formula  symmetry  case  theory  remark  result  experiment
(100)-oriented ordered Ga0.5Al0.5Sb surface  P-4m2, No. 115  film 15.2 angstroms in thickness  PBE+D3  -  IP 4.6 eV  -
(11-20)-oriented EuGe2-type CaSi2 surface  -  film 11.6 angstroms in thickness  DFT (LDA)  -  electronic DOS in a window of about ±0.2 eV centered on the Fermi energy 0.260 states/eV per atom  -
HfSnS2Se2  P2/m, No. 10  -  DFT (LDA)  doubtful: it includes the strain energy of another functional's geometry  enthalpy of formation -0.9 eV atom⁻¹  -
CoAl2O4 spinel  -  -  mBJ  -  calculated highest occupied to lowest unoccupied eigenvalue gap 5.040 eV  -
L10 NiCu  P4/mmm  -  DFT-PBEsol  doubtful: it includes the strain energy of another functional's geometry  enthalpy of formation 0.1 eV atom⁻¹  -
NiBiP  Pca21, No. 29  -  PET-OMat-S (machine-learned potential)  -  Hill shear modulus 27.80 GPa; VRH Young's modulus 75.43 GPa; max. Γ phonon freq. (computed cell) 316.0 cm⁻¹  -
B27-TiB  -  -  r2SCAN+rVV10  -  electronic DOS in a window of about ±0.4 eV centered on the Fermi energy 0.486 states/eV per atom  -
(110)-oriented CsTlClBr surface  P4mm, No. 99  film 10.3 angstroms in thickness  DFT-PBEsol  -  electron affinity 2.1 eV  -
Hf2ZrSn3N8  P1  neutral Sn vacancy (site 3 of 3), 28-atom cell  DFT-r2SCAN  -  total magnetic moment per cell 4 Bohr magnetons; maximum local spin moment 0.617 Bohr magnetons  -
NbMoTe4  P-6m2, No. 187  (0001) biaxial strain, ε_∥ = +2.4%  r2SCAN+rVV10  -  electronic DOS in a window of about ±0.4 eV centered on the Fermi energy 0.417 states/eV per atom  -
K2Y2SO3  Pm, No. 6  -  MACE-MPA-0 (machine-learned potential)  -  S-wave velocity of the polycrystalline material 2.903 km/s; elastic Debye temperature θ_D 358.7 K  -
Cu2FeSnS4  Fmm2, No. 42  Sb substituting for Sn, 1 of 4 replaced  DFT-r2SCAN  doubtful: it includes the strain energy of another functional's geometry  energy of substitution 1.3 eV  -
Hf2ZrS6  C2/m, No. 12  -  PBE+D3(BJ)  -  volume 22 Å3/atom  -
TiSn2Si3O12  P2, No. 3  -  r2SCAN+rVV10  -  volume 14 Å3/atom  -
CuAl5O8  Pmna, No. 53  -  DFT-PBEsol  -  average electron effective mass 0.36 m_0  -
AlBN2  R3m, No. 160  neutral N vacancy (next to 1 Al and 3 B), 28 atoms/cell  TPSS  doubtful: the moment doesn't fit the electron count, so bands are partly filled on this k-mesh  total magnetic moment per cell 0.531 Bohr magnetons; maximum local spin moment 0.050 Bohr magnetons  -
(010)-oriented FeB-type LaSi surface  -  film 5.9 angstroms in thickness  PET-MAD-S 1.6 (machine-learned potential)  -  γ_surf 1.0 J/m²  -
(100)-oriented Nb4CN2 surface  I-4m2, No. 119  film 10.9 angstroms in thickness  DFT-PBEsol  -  calculated bandgap energy 0.0 eV  -
2H-WS2  P63/mmc  sheet, 5 layers  DFT-PBEsol  -  IP 5.2 eV  WS2 (R3m): ionisation energy 5.74 eV (film, 1 layer)
Zr3Si3N8  R3, No. 146  neutral N self-interstitial, relative to the pure elements, supercell of 28 atoms  PET-OMat-S (machine-learned potential)  -  ΔE_f 2.6 eV  -
Fe2Co3Ni3  Pmmm, No. 47  -  DFT-PBE  -  net magnetization 1.5 μB/atom  -
LiZnPS4  I-4, No. 82  Sn substituting for P, 1 of 5 replaced  mBJ  -  total magnetic moment per cell 1 Bohr magnetons; maximum local spin moment 0.138 Bohr magnetons  -
NbSi2  P3112, No. 151  Zr substituting for Nb, 1 of 9 replaced  DFT-r2SCAN  -  cell parameter a 4.812 angstrom; length of lattice vector c 6.610 angstrom; mean distance between the dopant and its 10 nearest neighbours 2.753 angstrom; relative change in mean atomic volume 1.413 %  -
ScSbSe2Te  R3m, No. 160  -  DFT-PBE  -  calculated smallest direct gap 0.608 eV  -
CuAl4  Immm  -  PBE+D3(BJ)  -  electronic DOS in a window of about ±0.4 eV centered on the Fermi energy 0.402 states/eV per atom  -
ZrTi2PdSi4  Pm  Co substituting for Pd, 1 in 4  DFT-PBE  -  electronic DOS in a window of about ±0.4 eV centered on the Fermi energy 0.613 states/eV per atom  -
Sc2CS  R3m, No. 160  neutral C vacancy, 28 atoms/cell  DFT-PBEsol  -  total magnetic moment per cell 2 Bohr magnetons; maximum local spin moment 0.290 Bohr magnetons  -
SnSi4Ge5  Imm2  neutral Sn-on-Ge antisite (site 1 of 5), 30-atom cell  GFN1-xTB (tight binding)  -  calculated highest occupied to lowest unoccupied eigenvalue gap 0.000 eV  -
NaCrSSe  R3m, No. 160  -  DFT-PBE  -  maximum local spin moment 2.811 Bohr magnetons  -
Mg4TeSSe2  P2/m  -  DFT-HSE06  -  calculated bandgap energy 1.6 eV  -
(100)-oriented ordered HgS0.8Se0.2 surface  I-4m2, No. 119  film 4.2 angstroms in thickness  WC  doubtful: it includes the strain energy of another functional's geometry  γ_surf 0.3 J/m²  -
ZrSSe  P-3m1  sheet, 4 layers  PBE+D3(BJ)  -  electron affinity 5.3 eV  -